Computed values

delafossite LaCuO2 [R-3m] by DFT-r2SCAN -> calculated bandgap energy 2.74 eV
orthorhombic NbRu3Al2 [Cmmm, orthorhombic] by PET-OMat-S (machine-learned potential) -> formation energy -0.61 eV per atom
rhombohedral La2Co3Ni [R-3m, rhombohedral] by DFT-r2SCAN (remark: doubtful: it relaxed to a cell whose proportions differ from the given one's by over 8%) -> v_L (polycrystal) 3.869 km s⁻¹, shear sound speed (polycrystalline) 1.883 km s⁻¹, Debye temperature from elastic constants 245.5 K
hexagonal KCuSe [P-6m2, hexagonal] by DFT-HSE06 -> formation energy -0.84 eV per atom
HgO [P3221], +0.8% uniaxial strain along [0001] by rVV10 -> energy difference ΔE with respect to the unstrained lattice 0.160 meV atom⁻¹, axial stress under uniaxial loading (tensile positive) 0.377 GPa
tetragonal Co4Cu5 [I4/mmm, tetragonal] by DFT (LDA) -> magnetic moment per atom 0.67 Bohr magnetons per atom
monoclinic Rb2PbCd2Te4 [C2/m, monoclinic] by DFT-PBEsol -> average electron effective mass 0.27 m_e
Nb2IrPt5 [I4/mmm], -1% uniaxial strain along [100] by PET-OMat-S (machine-learned potential) -> energy difference ΔE with respect to the unstrained lattice 1.328 meV atom⁻¹, axial stress under uniaxial loading (tensile positive) -2.769 GPa
rhombohedral ZnHfO3 [R3c, rhombohedral] by DFT-PBEsol -> C13 121.5 GPa, C33 247.9 GPa, C44 76.49 GPa, isotropic Poisson ratio (VRH) 0.314, v_L (polycrystal) 5.780 km s⁻¹, shear sound speed (polycrystalline) 3.012 km s⁻¹
triclinic In4S2Te3Se [P1, triclinic], (010) plane strained biaxially by +1% by DFT-r2SCAN -> lowest zone-center optical phonon frequency (negative if imaginary) 33.91 cm⁻¹
orthorhombic HfSnO4 [Cmmm, orthorhombic], 3 GPa by DFT-HSE06 -> volume per atom 12.1 Å3/atom
tetragonal diindium pentatelluride [I4/m, tetragonal], (001) plane strained biaxially by -3% by PET-OMAD-S (machine-learned potential) -> energy difference ΔE with respect to the unstrained lattice 10.83 meV atom⁻¹, average in-plane stress (tensile positive) -1.960 GPa
tetragonal InAl2BN4 [P-42m, tetragonal], ε_[001] = +2.4%, uniaxial by PET-OMAD-S (machine-learned potential) -> volume per atom 10.3 Å3/atom
hexagonal Ca3CuAl3Si2 [P-62m, hexagonal] by MACE-MPA-0 (machine-learned potential) -> lowest zone-center optical phonon frequency (negative if imaginary) 73.18 cm⁻¹
Li12Bi3Sb [Pm-3m] by DFT-HSE06 (remark: doubtful: it includes the strain energy of another functional's geometry) -> Li3Sb–Li3Bi mixing energy (Fm-3m endmembers as reference) 0.963 meV atom⁻¹
tetragonal sodium bismuth fluoride [I41/amd, tetragonal] by SevenNet-l3i5 (machine-learned potential) -> volume per atom 14.6 Å3/atom
hexagonal germanium diselenide [P63mc, hexagonal], (0001) plane strained biaxially by -3% by rVV10 -> lowest zone-center optical phonon frequency (negative if imaginary) 23.21 cm⁻¹
triclinic Al3GaSe8 [P1, triclinic] by rVV10 -> formation energy -0.55 eV per atom
MgPtCuTl [F-43m] by RPA@r2SCAN -> formation energy -0.22 eV per atom
AlB2-type tungsten diboride by DFT-HSE06 -> volume per atom 8.7 Å3/atom; vs experiment: volume = 8.03 Å³/atom (diffraction)
orthorhombic La2SeS3 [Imm2, orthorhombic] by DFT-PBEsol -> average high-frequency dielectric constant 6.842, n_∞ (orientational average) 2.616
rhombohedral MgCdZnTe3 [R3m, rhombohedral] by AM05 -> calculated bandgap energy 1.05 eV
monoclinic Li2Ga2SSe3 [C2, monoclinic] by SevenNet-0 (machine-learned potential) -> volume per atom 23.3 Å3/atom
hexagonal Sr2PdAl3 [P-6m2, hexagonal] by PET-OMat-S (machine-learned potential) -> volume per atom 26.7 Å3/atom
tetragonal PdAuIn2 [P4/mmm, tetragonal], cell parameters taken from PdNiIn2 by HISS -> density of states within about 0.2 eV of the Fermi energy 0.168 states/eV per atom, Fermi velocity averaged over the Fermi surface 13.96 10⁵ m/s
tetragonal CaCu2Ge2 [I4/mmm, tetragonal] by WC (remark: doubtful: it includes the strain energy of another functional's geometry) -> formation energy -0.42 eV per atom
rhombohedral HgCu [R-3m, rhombohedral] by DFT-HSE06 -> calculated bandgap energy 0.00 eV
rhombohedral KHI2 [R-3m, rhombohedral] by DFT-PBEsol -> lowest zone-center optical phonon frequency (negative if imaginary) 39.80 cm⁻¹, average high-frequency dielectric constant 2.813, n_∞ (orientational average) 1.677, double refraction (n_e − n_o) 0.398
monoclinic BiSb3O8 [C2, monoclinic], (001) plane strained biaxially by +3% by B3LYP -> calculated lowest direct band-gap energy E_dir 3.999 eV
rhombohedral GaIn4As3Bi2 [R3m, rhombohedral] by DFT-PBEsol -> bulk modulus K 47 GPa
Cd4SnSSe4 [R3m] by PET-MAD-S 1.6 (machine-learned potential) -> volume per atom 23.2 Å3/atom
monoclinic LaLu2F3At6 [Cm, monoclinic] by r2SCAN+D3(BJ) -> lowest zone-center optical phonon frequency (negative if imaginary) 49.53 cm⁻¹